Computed values

crystal	space group	case	experiment	functional	remark	result
rutile PdF<sub>2</sub>	P4<sub>2</sub>/mnm	-	formation enthalpy = -495 kJ/mol (at 298 K, by solution calorimetry)	HSE06	-	formation energy from the elements -1.4 eV per atom
KZnZrF<sub>7</sub>	Cmcm	-	-	a hybrid's calculation of manganese's light (HSE06 ΔSCF on r2SCAN+U's structure, scaled to measurement)	-	Mn²⁺ emission energy 2.28 eV
Sr2Ta2O7	Cmc21	(010) surface	-	r2SCAN+rVV10	-	γ<sub>surf</sub> 0.7 J m⁻²
V<sub>3</sub>Mo<sub>2</sub>B<sub>12</sub>	P6/mmm	-	-	r2SCAN	-	magnetic moment 0.0 μB per atom
LiCu<sub>3</sub>	I4/mmm	-	-	r2SCAN	-	formation energy from the elements 0.0 eV per atom
LiScTi2N4	C2/m	-	-	HSE06	-	magnetic moment 0.0 μB per atom
CsAg<sub>3</sub>I<sub>4</sub>	C2/m	-	-	r2SCAN+rVV10	-	atomic volume 37 A^3/atom
NaSr<sub>5</sub>GdMg<sub>5</sub>O<sub>12</sub>	P2<sub>1</sub>/m	-	-	r2SCAN	the magnetic order is undecided	largest atomic magnetic moment 6.89 μB; magnetisation μ<sub>0M</sub> 0.26 T; energy change from FM to the most stable non-FM ordering 0.0 meV per magnetic atom
Cs(H<sub>2</sub>S)<sub>2</sub>(SeH)	Pmc2<sub>1</sub>	-	-	HSE06	-	magnetic moment 0.0 μB per atom
BaTe<sub>4</sub>	P2<sub>1</sub>/c	-	-	r2SCAN	-	G-modulus 7 GPa; Young's modulus 18 GPa
chalcopyrite CuBSe<sub>2</sub>	-	interstitial H atom (H<sub>i</sub>)	-	r2SCAN, against HSE06's band edges	-	depth of the donor charge transition level from the CBM 1.86 eV; acceptor level position above E<sub>v</sub> 0.53 eV; deepest defect transition level, from the nearer of the VBM and CBM 0.53 eV; E<sub>f</sub>(H_i⁺, E<sub>F</sub> = E<sub>VBM</sub>) 1.53 eV
La<sub>2</sub>Y<sub>5</sub>Hf<sub>6</sub>N<sub>15</sub>	Cm	-	-	r2SCAN	-	G-modulus 100 GPa; Young's modulus 254 GPa
Ca<sub>2</sub>NiHfO<sub>6</sub>	P2<sub>1</sub>/c	-	-	HSE06	-	calculated minimum direct energy gap 2.62 eV
Al5C3N	P63/mmc	-	Al5C3N (P63mc): density = 3.039 g/cm³ (X-ray density, X-ray diffraction)	r2SCAN+rVV10	-	mass density 3.09 g/cm³; signed distance to the hull of all other phases (positive above) 46 meV per atom; E<sub>coh</sub> 5.69 eV per atom
Hf<sub>2</sub>C	P4<sub>2</sub>/mnm	-	-	r2SCAN	-	atomic volume 16 A^3/atom
(H3O)PbFe5(HSO4)6(SO4)6	P1	-	-	r2SCAN+U+rVV10	the magnetic order is undecided	largest atomic magnetic moment 4.06 μB; magnetisation μ<sub>0M</sub> 0.06 T; energy change from FM to the most stable non-FM ordering -4 meV per magnetic atom
BaNb<sub>3</sub>O<sub>6</sub>	Immm	(011) slab	-	r2SCAN	-	γ<sub>surf</sub> 0.2 J m⁻²
Cs<sub>6</sub>SnO	R3m	(11-26) slab	-	r2SCAN+rVV10	perhaps lowered by a distortion	γ<sub>surf</sub> 0.2 J m⁻²
Pd<sub>5</sub>Au<sub>4</sub>In	Cmmm	(010) slab, slab: large	-	r2SCAN	-	energy of oxygen adsorption with the regularized-restored SCAN (r²SCAN) functional 2.68 eV; r²SCAN adsorption energy of OOH 4.31 eV; difference in adsorption energy (O minus OOH) at the r2SCAN level -1.63 eV
W3IrB3	Cmcm	(114) surface	-	r2SCAN	-	γ<sub>surf</sub> 2.6 J m⁻²
YTh<sub>2</sub>GeSi<sub>4</sub>	Fdd2	-	-	HSE06	-	calculated E<sub>g</sub> 0.0 eV
Hf<sub>9</sub>W<sub>4</sub>S	P6<sub>3</sub>/mmc	-	-	r2SCAN	-	mass density 14.13 g/cm³; signed distance to the hull of all other phases (positive above) 14 meV per atom; E<sub>coh</sub> 6.88 eV per atom; D(E<sub>F</sub>) 0.74 per eV per atom
Cu<sub>2</sub>MgI<sub>4</sub>	I-42m	(101) slab	-	r2SCAN+rVV10	-	ionisation energy 5.5 eV
Mn<sub>9</sub>Pt<sub>2</sub>B<sub>8</sub>	Immm	(010) slab	-	learned potential, on a structure that it relaxed and DFT didn't	-	oxygen adsorption energy predicted by a machine-learning interatomic potential on a structure optimised by the potential rather than by DFT -0.61 eV; OH adsorption energy from a machine learning potential (structure relaxed with that potential, not DFT) -0.49 eV; machine-learning force field (MLFF) ΔE<sub>ads</sub>(O) − ΔE<sub>ads</sub>(OH) after MLFF relaxation with no DFT refinement -0.11 eV